First-principles data

TaGe2Sb (R3m) (+3% biaxial strain in the (0001) plane) was studied in r²SCAN, where its calculated VBM–CBM gap equals 0.00 eV.
Experimentally, unstrained BN (hexagonal, P63/mmc) has a band gap of 6.0 eV (direct). w-boron nitride (P6₃mc, no. 186) (under biaxial strain of +0.5% in the (10-10) plane) was studied in GFN1-xTB (tight binding), where its calculated VBM–CBM gap equals 9.50 eV.
PbSi4C4Sn (P3m1) (+0.8% biaxial strain in the (0001) plane) was studied in rev-vdW-DF2, where its calculated VBM–CBM gap equals 0.00 eV.
Within r²SCAN, AlLuO3 (P3m1) is found to have a calculated VBM–CBM gap of 3.42 eV.
Experiment gives unstrained IrTe2 (C2/m) a band gap of 0 eV (a metal, no gap). trigonal iridium ditelluride (under biaxial strain of +1.5% in the (11-20) plane) was studied in LDA (VWN), where its calculated VBM–CBM gap equals 0.00 eV.
Within RPBE, FeMo₃N₄ (P2/m, no. 10) ([010] axis strained uniaxially by +3%) is found to have a calculated VBM–CBM gap of 0.00 eV.
Within HSE06@PBE, Mg3Cd4HgS8 (Pm) (on the lattice of Mg3Cd4HgSe8) is found to have a calculated VBM–CBM gap of 2.04 eV.
InGaAl8P10 (Cm) was studied in HSE06@PBE, where its calculated VBM–CBM gap equals 2.25 eV.
Within PBE0@PBE, HfCl4 (P2/c) is found to have a calculated VBM–CBM gap of 6.20 eV.
Within PBEsol, calcite-type scandium orthoborate is found to have a calculated VBM–CBM gap of 4.11 eV.
Within HSE06@PBE, GeSi₅N₈ (Pm, no. 6) (under biaxial strain of -1.5% in the (001) plane) is found to have a calculated VBM–CBM gap of 5.60 eV.
Al₂GaScN₄ (Pm, no. 6) was studied in GW (G0W0@PBE), where its calculated VBM–CBM gap equals 4.43 eV.
Within PBEsol, a sheet of SnZrS2Te2 is found to have a calculated VBM–CBM gap of 0.00 eV.
B₂AsSb (P3m1, no. 156) was studied in WC, where its calculated VBM–CBM gap equals 0.66 eV.
Within HSE06@PBE, Al₂Mg₃S₆ (R3, no. 146) is found to have a calculated VBM–CBM gap of 4.09 eV.
SnHfSr₂O₆ (P4/mmm, no. 123) (pressurized to 4 GPa) was studied in HSE06@PBE, where its calculated VBM–CBM gap equals 4.80 eV.
As measured, YTaO4 (phase not stated) has an optical gap of 5.0 eV (luminescence excitation spectrum). Within PBE, yttrium orthotantalate (Pmn2₁, no. 31) is found to have a calculated VBM–CBM gap of 4.41 eV.
AlLuSc₂O₆ (P-6m2, no. 187) ([0001] axis strained uniaxially by +3%) was studied in r²SCAN, where its calculated VBM–CBM gap equals 3.98 eV.
Measurements on unstrained MgTe (zincblende, F-43m) find a band gap of 3.4 eV (direct, low temperature). Within GW (G0W0@PBEsol), magnesium telluride (Fm-3m, no. 225) ([111] axis strained uniaxially by +1%) is found to have a calculated VBM–CBM gap of 1.15 eV.
Within r²SCAN, SnZrP₂I₂ (Pm, no. 6) is found to have a calculated VBM–CBM gap of 0.00 eV.
Within HSE06@PBE, MgBa₂Cl₄I₂ (I4/mmm, no. 139) (pressurized to 2 GPa) is found to have a calculated VBM–CBM gap of 4.45 eV.
An ultrathin sheet of Mo₂SeS₃ (under an in-plane biaxial strain of +0.8%) was studied in HSE03, where its calculated VBM–CBM gap equals 2.07 eV.
Ag3In (P-3m1) (-1.2% biaxial strain in the (0001) plane) was studied in WC, where its calculated VBM–CBM gap equals 0.00 eV.
hafnium zirconate (P2₁/m, no. 11) (under biaxial strain of -2% in the (001) plane) was studied in PBEsol, where its calculated VBM–CBM gap equals 4.07 eV.
Within LDA, W₄S₅Se₃ (Pm, no. 6) (under biaxial strain of +1% in the (001) plane) is found to have a calculated VBM–CBM gap of 0.80 eV.
Measurements on SbO2 (phase not stated) find an optical gap of 2.95 eV (UV spectroscopy). Within PBE+D4, β-SbO2 (C2/c) is found to have a calculated VBM–CBM gap of 1.88 eV.
As measured, Si0.7Ge0.3 (alloy, amorphous) has an optical gap of 1.5 eV (film, hydrogenated (a-SiGe:H), Tauc plot). Within PBE0@PBE, Ge₃Si₇ (Cm, no. 8) ([001]–[010] shear strain: +4.5%) is found to have a calculated VBM–CBM gap of 1.26 eV.
Cd₇Li (P-6m2, no. 187) was studied in PBEsol, where its calculated VBM–CBM gap equals 0.00 eV.
ScFeO₃ (R32, no. 155) (pressurized to 4 GPa) was studied in PBEsol, where its calculated VBM–CBM gap equals 0.91 eV.
As measured, unstrained SiC (4H, P63mc) has a band gap of 3.26 eV (below 5 K). Within HSE06@PBE, 4H-SiC (P63mc) (+1% biaxial strain in the (0001) plane) is found to have a calculated VBM–CBM gap of 3.17 eV.
When WSSe (P3m1) is measured, the optical gap is 1.89 eV (film, 1 layer, 4 K, reflectance contrast and photoluminescence). 2H-WSSe (P6₃mc, no. 186) ([1-100]–[11-20] shear strain: +1.5%) was studied in GFN1-xTB (tight binding), where its calculated VBM–CBM gap equals 1.51 eV.
Within RPBE, Zn2HgSTe2 (P3m1) is found to have a calculated VBM–CBM gap of 0.00 eV.